Calculated properties

## Ba2SrIn2 (P-3m1)
r2SCAN results
volume: 43 Å³/atom

## MgPd₅As (#123)
PBEsol results
volume: 15 Å³/atom

## CrSnGe (#107)
vdW-DF3-opt1 results
volume: 16 Å³/atom

## Ru₂AlSi₂ (#164)
PBEsol results
volume: 14 Å³/atom

## CaAgInSi₂ (#119)
mBEEF results
volume: 21 Å³/atom

## TiAs (#187), -1% (0001) biaxial strain
PBEsol results
volume: 17 Å³/atom

## NbTe₂ (#160)
optB88-vdW results
volume: 29 Å³/atom
lab value: NbTe2 (C2/m): volume = 26.20 Å³/atom (diffraction)

## CdS (#154)
rVV10 results
volume: 23 Å³/atom
lab value: CdS (F-43m): volume = 24.81 Å³/atom (diffraction)

## Mg3HgTe4 (P-43m)
r2SCAN results
volume: 34 Å³/atom

## Pt₂ZnAl (#123)
PBEsol results
volume: 14 Å³/atom

## La₄PAsSb₂ (#10), under uniaxial strain of -1% in the [001] direction
HSE06 results
volume: 31 Å³/atom

## trigonal Se (#152), -1% (0001) biaxial strain
LDA results
remark: doubtful: it relaxed to a cell whose proportions differ from the given one's by over 8%
volume: 23 Å³/atom
lab value: unstrained Se (P3221): volume = 27.10 Å³/atom (diffraction)

## Ca₂Mg₄Te₃S₃ (#12)
PET-OMAD-S (machine-learned potential) results
volume: 23 Å³/atom

## Ti₄Al₃ (#191)
HSEsol results
volume: 16 Å³/atom

## TiS₃ (#63), +1.5% (010) biaxial strain
PET-MAD-S 1.6+D3(BJ) (machine-learned potential) results
volume: 19 Å³/atom
lab value: unstrained TiS3 (P21/m): volume = 18.12 Å³/atom (293 K, diffraction)

## cubic BaSnO₃
PET-MAD-S 1.6 (machine-learned potential) results
volume: 14 Å³/atom
lab value: volume = 13.87 Å³/atom (diffraction)